Calculated properties

A neutral Ru-on-Ti antisite in K2TiRuO6 (space group Fm-3m) (40-atom cell, from the pure elements) was studied in SCAN+rVV10 (remark: doubtful: it includes the strain energy of another functional's geometry), where its formation enthalpy equals 6.70 eV.
Within r2SCAN+SOC, the (10-10) surface of RuCu2Al6 (space group P-3m1) (10.5 Å film) (remark: doubtful: it includes the strain energy of another functional's geometry) is found to have a surface energy σ of 1.67 J/m2.
RbNaZnS2 (space group C2/c) was studied in DD-RSH-CAM, where its computed widest DOS gap near the Fermi level E_F equals 4.540 eV and its computed electronic gap between occupied and empty levels equals 4.540 eV.
CoCuAl2 (space group Fm-3m) was studied in EAM (force field), where its Voigt–Reuss–Hill shear modulus equals 21.03 GPa, its Young's modulus E in the Hill approximation equals 58.00 GPa, its elastic stiffness constant C11 equals 81.93 GPa, its elastic stiffness constant C12 equals 78.79 GPa, its elastic stiffness constant C44 equals 62.73 GPa and its VRH Poisson's ratio equals 0.379.
S substituting for Se (site 1 of 8) in Ta2WMoSe8 (space group P3m1) (1 in 24) was studied in SevenNet-0 (machine-learned potential) (remark: doubtful: it includes the strain energy of another functional's geometry), where its substitution energy E_sub equals -0.43 eV.
Nb4CoAs(101) surface (space group P4/mcc) (3.9 Å thin film) was studied in r2SCAN+rVV10, where its surface energy σ equals 2.30 J/m2.
Within DFT (LDA), rock-salt HfN (space group Fm-3m) is found to have a volume per atom of 11.2 Å³ per atom. As measured, it has a volume of 11.53 Å³/atom (diffraction).
Within hybrid DFT (HSE06), Hf2IrSi2 (space group P4/mbm) is found to have a mean density of states in a window of roughly ±0.4 eV centred on E_F of 0.250 states/eV per atom.
In4GaAsSb4 (space group Imm2) was studied in HISS, where its computed lowest direct bandgap equals 0.420 eV and its directional harmonic mean hole mass ⟨1/m_h*⟩⁻¹ equals 0.070 m0.
Within hybrid DFT (HSE06), a (010) thin film of Hf3Pd2NiGaAl2 (approximately 12 Å in thickness, {10-10}-oriented with respect to the parent hexagonal axes) is found to have a computed band gap of 0.00 eV.
Within DFT (LDA), the Br_Te defect in ScPd5Te (space group P4/mmm) (1/4 substitution) (remark: doubtful: it includes the strain energy of another functional's geometry) is found to have a substitution energy E_sub of 1.12 eV.
SrMgAg2Zn2(10-10) surface (space group P-3m1) (11.7 Å thin film) was studied in DFT (r2SCAN) (remark: doubtful), where its mean density of states in a window of roughly ±0.2 eV centred on E_F equals 0.417 states/eV per atom.